Simulation summary

At the mBJ level, Al3P2N (Cmc21) (remark: doubtful) shows a hole mass (harmonic mean over directions) of 0.679 m_e.
At the GFN1-xTB (tight binding) level, GaP (biaxial ε_∥ = -1.6%, (001) plane) shows a volume of 22.1 Å³/atom. In the lab, unstrained GaP (F-43m) shows a volume of 20.24 Å³/atom (diffraction).
At the r2SCAN meta-GGA level, Ta (Im-3m) (+1% biaxial strain in the (001) plane, other dimensions held) shows a resistivity at 300 K of 15.7 μΩ cm. Experimentally, unstrained Ta (Im-3m) has a resistivity of 13.1 μΩ cm (polycrystal, 293 K, handbook value).
At the DFT-LDA level, rock-salt NbC (remark: without LO-TO splitting) shows a highest zone-center phonon of 553 cm-1. In the lab, NbC (Fm-3m) shows a zone-centre TO phonon of 17 THz (zone-centre optical mode, TO and LO not distinguished).